DFT results

In experiments on unstrained HgSe (F-43m), the highest zone-centre phonon is 132 cm⁻¹ (far-infrared reflectivity). When zinc-blende HgSe (space group F-43m) (+2.4% biaxial strain in the (111) plane, other dimensions held) is calculated with r2SCAN (remark: without LO-TO splitting), the ω_max(Γ) is 104 cm^-1.
Measurements on unstrained Ba2YGaTe5 (Cmc21) find a volume of 34.73 Å³/atom (153 K, diffraction). We ran CHGNet 0.3.0+D3(BJ) (machine-learned potential) on Ba2YGaTe5 (space group Cmc21) (-2.4% uniaxial strain along [001]) and found that its volume is 33.8 A^3/atom.
When YBaCuRuO5 (space group P4mm, tetragonal) is calculated with PBEsol, the density of electronic states g(E) within roughly 0.2 eV on either side of the Fermi level is 0.421 states/eV per atom, the spin polarisation near the Fermi level is -0.22 % and the maximum spin magnetic moment on a single atom is 0.271 μB.
We ran PBEsol on fcc Ag and found that its mean Fermi speed is 14.14 10⁵ m/s.
When HfVO4 (space group R-3m) is calculated with LDA+U, the magnetic moment is 0.17 μ_B/atom.
We ran PBEsol on BaCa2F6 (space group P-3m1, trigonal) and found that its calculated min. direct gap is 6.738 eV.
When unstrained InAs (F-43m) is measured, the volume is 27.79 Å³/atom (diffraction). When zinc-blende InAs (-0.75% uniaxial strain along [111]) is calculated with LDA, the volume is 27.3 A^3/atom.
We ran PBE on gamma-MoC (space group P-6m2, hexagonal) (at 10 GPa) and found that its volume is 10.1 A^3/atom.